rhombohedral ordered In0.5Ga0.5N (space group No. 160) | HSE06@PBE | computed minimum direct band gap 1.175 eV; vs expt.: In0.5Ga0.5N (alloy, wurtzite, P63mc): band gap 1.75 eV (film, 295 K, optical absorption)
trigonal Al2NP (space group No. 156) | LDA | V/N 14.7 A^3/atom
monoclinic SnSi5Ge6 (space group No. 6), uniaxial ε_[100] = +1.6%, ε⊥ = 0 | GLLB-SC | hole effective mass (harmonic mean over directions) 0.135 m0
RhIrO4 (space group Cmmm), +2.25% shear strain between [100] and [001] | PBE | electronic DOS in a window of about ±0.2 eV centered on the Fermi energy 0.546 states/eV per atom | E_strain 2.022 meV atom⁻¹ | shear stress 2.657 GPa
orthorhombic ReW2O9 (space group No. 65) | PBEsol | density 6.460 g cm⁻³ | mean nearest-neighbour distance 1.892 Å | cell parameter a 7.413 Å | lattice parameter b 12.76 Å | c-axis lattice parameter 3.793 Å | average Re-site bond length (6 nearest neighbors) 1.886 Å
stishovite (silicon(IV) oxide), at p = 5 GPa | r²SCAN | bulk modulus B 335 GPa; vs expt.: SiO2 (stishovite, P42/mnm) at ambient pressure: bulk modulus 316 GPa (adiabatic)
monoclinic ordered Si0.5Ge0.5 (space group No. 8), under biaxial strain of +1.6% in the (010) plane | Tersoff (force field) | V/N 21.8 A^3/atom
orthorhombic PtZrSi2 (space group No. 31) | rVV10 | electronic DOS in a window of about ±0.2 eV centered on the Fermi energy 0.297 states/eV per atom
trigonal VTiBa2S6 (space group No. 164), biaxially strained by +1.5% in the (11-20) plane, cell otherwise fixed | PBEsol (remark: doubtful) | electronic DOS in a window of about ±0.2 eV centered on the Fermi energy 0.305 states/eV per atom
Hf3NbC4 (space group Pm-3m) | PET-OMat-S (machine-learned potential) | V/N 12.2 A^3/atom
α-titanium | TPSS | electronic DOS in a window of about ±0.2 eV centered on the Fermi energy 1.070 states/eV per atom | Fermi velocity averaged over the Fermi surface 2.808 10⁵ m/s
GST-124, nanosheet | PET-MAD-S 1.6 (machine-learned potential) | average in-plane Young's modulus Y2D 68.86 N/m
ScRuZn2 (space group Fm-3m) | PBEsol | electronic DOS in a window of about ±0.2 eV centered on the Fermi energy 1.045 states/eV per atom | Fermi velocity averaged over the Fermi surface 3.438 10⁵ m/s
cubic red copper oxide (space group No. 224), biaxially strained by +2.4% in the (111) plane, cell otherwise fixed | revPBE+D3 | E_strain 8.478 meV atom⁻¹ | average of the two in-plane principal stresses (tension taken as positive) 3.953 GPa
La2YLuO6 (space group Pm), on the lattice of La2YScO6 | HSE03 | computed electronic band gap 4.36 eV
orthorhombic silicon(IV) sulfide (space group No. 72), at p = 8 GPa | PBE+D3(BJ) | V/N 18.4 A^3/atom; vs expt.: SiS2 (Ibam) at ambient pressure: volume 24.96 Å³/atom (diffraction)
alpha-stannous selenide (space group No. 62) | PW91 | computed electronic band gap 0.53 eV; vs expt.: band gap 0.88 eV (B29)
hexagonal actinium mononitride (space group No. 186) | PBEsol (remark: without LO-TO splitting) | highest optical phonon frequency at Γ 382 cm⁻¹
KLaHf2O6 (space group I-42m) | r²SCAN | ΔEf -3.52 eV per atom
W3S5Se, nanosheet, uniaxially strained by +0.75% along a shortest lattice vector | GLLB-SC (remark: doubtful) | hole effective mass (harmonic mean over directions) 0.400 m0
tetragonal Ru5Nb4Ti (space group No. 123) | PBEsol | V/N 15.2 A^3/atom
monoclinic S2SiO6 (space group No. 14) | LDA | density 2.966 g cm⁻³ | mean nearest-neighbour distance 1.571 Å | cell parameter a 4.753 Å | lattice parameter b 6.404 Å | c-axis lattice parameter 8.355 Å | β (conventional cell) 124.0 deg
PbSb2O6-type calcium metaantimonate | PBEsol | cell parameter a 5.270 Å | c-axis lattice parameter 5.025 Å | density 5.215 g cm⁻³ | mean nearest-neighbour distance 2.048 Å | d_min(Ca–first shell) 2.395 Å | first-shell Ca bond distance (max.) 2.395 Å; vs expt.: a = 5.22, c = 5.01 Å
tetragonal calcium titanium trioxide perovskite, under biaxial strain of -2.4% in the (001) plane | r²SCAN | computed electronic band gap 2.80 eV; vs expt.: unstrained CaTiO3 (Pnma): band gap 3.3 eV (powder, diffuse reflectance)